First-principles data

LaCu₂In₃ [P6/mmm] by SG4 → lowest q = 0 optical phonon frequency ν_opt (minus sign if imaginary) 31.44 cm^-1
orthorhombic LaScO₃, under biaxial strain of +0.8% in the (001) plane by PBEsol → lowest q = 0 optical phonon frequency ν_opt (minus sign if imaginary) 89.82 cm^-1, mean electronic dielectric constant ε∞ 5.067, long-wavelength index of refraction (isotropic average) 2.251 [expt.: LaScO3 (Pnma): refractive index = 2.11 (film, ellipsometry at 400 nm)]
LaRu₂Ga₂C [P4/mmm] by HSE06 → lowest q = 0 optical phonon frequency ν_opt (minus sign if imaginary) 117.2 cm^-1
NaGaAs [C2/m], under biaxial strain of -1% in the (001) plane by r2SCAN → lowest q = 0 optical phonon frequency ν_opt (minus sign if imaginary) 83.18 cm^-1